DFT results

tetragonal SiS₂ by LAK (remark: doubtful: it includes the strain energy of another functional's geometry) -> energy of formation -0.8 eV per atom [expt.: SiS2 (Ibam): formation enthalpy = -250.6 kJ/mol (298 K)]
KTl₃F₄ in Pm, monoclinic by PET-MAD-S 1.6 (machine-learned potential) -> bulk modulus 22 GPa
RbLiBr2 in Immm, at 6 GPa by r2SCAN -> volume 25 Å³ per atom [expt.: RbLiBr2 (Cmcm) at ambient pressure: volume = 31.56 Å³/atom (diffraction)]
Au₂As in Fm-3m, cubic by PBEsol -> density of states within about 0.2 eV of the Fermi level 0.287 states/eV per atom, mean Fermi velocity 8.347 10⁵ m/s, Drude plasma energy (mean over directions) 5.254 eV, resistivity times mean free path, ρλ (mean over directions) 15.44 10⁻¹⁶ Ω m²
La₄Ga₂Si₃Ge₃ in C2, monoclinic by LDA (remark: doubtful: it includes the strain energy of another functional's geometry) -> energy of formation -0.7 eV per atom
Rb₂LuGaCl₆ in R-3, rhombohedral by HSE06 -> highest zone-centre vibration of the computed cell 270.4 cm⁻¹
MgZr₂N in R3m, rhombohedral by PBEsol -> lowest optical phonon at the zone centre (negative if imaginary) 124.4 cm⁻¹, resistivity from phonons at 300 K (in the basal plane) 30.66 μΩ cm, resistivity from phonons at 300 K (along c) 38.65 μΩ cm, electron-phonon coupling constant λ 0.497, electrons' mean free path at 300 K 4.891 nm
IrPdGe in P-62m, hexagonal by PBEsol -> volume 15 Å³ per atom
Ga4Al3NAs6 in R3m, on the lattice of Ga4Al3NP6 by PET-MAD-S 1.6 (machine-learned potential) -> lowest optical phonon at the zone centre (negative if imaginary) 34.72 cm⁻¹
Cd₄SnSe₅ in I4/mmm, tetragonal by r2SCAN -> energy of formation -0.6 eV per atom
CoB₂ in P6₃/mmc, hexagonal by PBEsol -> density of states within about 0.2 eV of the Fermi level 0.416 states/eV per atom
KAlGeO₄ in I-4, tetragonal by HSE06 -> theoretical band gap 6.0 eV